DFT results

rhombohedral CrCl3 / DFT (LDA) / magnetic moment per atom 0.8 μB/atom; vs observed: saturation moment per atom 0.75 μB (rhombohedral low-temperature phase, in a saturating field, 2 K, magnetization)
NiCu2Li (P4/mmm), on the lattice of NiCu2Zn / DFT (LDA) / calculated bandgap 0.0 eV
24R-SiC (R3m, No. 160) / DFT-PBE / length of lattice vector a 3.095 Å / unit cell dimension c 60.73 Å / crystal density 3.171 g/cm³ / average nearest-neighbor distance 1.895 Å / minimum pair distance r_min around Si sites 1.894 Å; vs observed: a = 3.08, c = 68 Å (27R); SiC (phase not stated): density 3200 kg/m³, or 3.2 g/cm³ (filament)
WTe2, 2D sheet / DFT-PBEsol / electron affinity (EA) 3.5 eV